First-principles data

When the (001) surface of Ti2Re [I4/mmm] is calculated with r²SCAN, the WF is 3.51 eV.
When the (021) facet of ScIrZn [Cmcm] is calculated with r²SCAN, the WF is 3.45 eV.
We ran r²SCAN on the (110) surface of Sc5Os4Ga [Cmmm] and found that its WF is 3.82 eV.
We ran r²SCAN on the (20-25) facet of Ti2MnCo3 [R-3m] and found that its WF is 3.83 eV.
When the (001) facet of K7Cu6Au22 [C2/m] is calculated with r²SCAN, the WF is 1.54 eV.
When the (100) facet of ZnO [Cmmm] is calculated with r²SCAN, the WF is 4.70 eV. In experiments on ZnO (P63mc), the work function is 4.4 eV ((100) face, 100 K, photoemission).
When the (0001) facet of K3Ti8Sb6Te4 [R-3m] is calculated with r²SCAN+rVV10, the WF is 2.98 eV.
When the (112) surface of PdSn2 [I41/acd] is calculated with r²SCAN, the WF is 4.36 eV.
When the (110) facet of L12 Zr3In is calculated with r²SCAN, the WF is 3.92 eV.
When the (0001) facet of Hf10B5Se6 [P-3m1] is calculated with r²SCAN, the WF is 5.79 eV.
We ran PBEsol on the (02-21) surface of Zr2VAl3 [R-3m] and found that its WF is 3.87 eV.
We ran r²SCAN on the (01-11) facet of YAlSi2 [P-3m1] and found that its WF is 3.90 eV.